Simulation summary

GGA-PBEsol gives silicon diselenide (SiSe2) (P4_2/mnm) a volume of 21 Å3/atom. Measurements on SiSe2 (Ibam) find a volume of 28.28 Å³/atom (diffraction).
r²SCAN predicts that 6H-ZnS (P63mc) (at 1.5 GPa) has a volume of 19 Å3/atom. Experimentally, ZnS (4-layer polytype, P63mc) at ambient pressure has a volume of 19.81 Å³/atom (diffraction).